First-principles data

formula; symmetry; case; measured; method; result
α-Li2O; -; under an applied pressure of 2 GPa; -; PET-OMAD-S (machine-learned potential); "average lattice thermal conductivity at 300 K 21.62 W m⁻¹ K⁻¹; Tr(κL)/3 at 300 K with zero isotopic mass variance 22.37 W m⁻¹ K⁻¹"
lithium carbide (LiC); Immm; -; volume 11.99 Å³/atom (diffraction); LDA; V/N 11 Å³ per atom
niobium ruthenium silicide (NbRuSi); F-43m; in the VRuSi lattice; -; LDA+SOC; "average DOS within approximately ±0.2 eV of the Fermi level 1.041 states/eV per atom; average band velocity magnitude at EF 3.619 10⁵ m/s"
lonsdaleite-type Sn; -; -; Sn (I41/amd): volume 27.05 Å³/atom (diffraction); PBE; V/N 37 Å³ per atom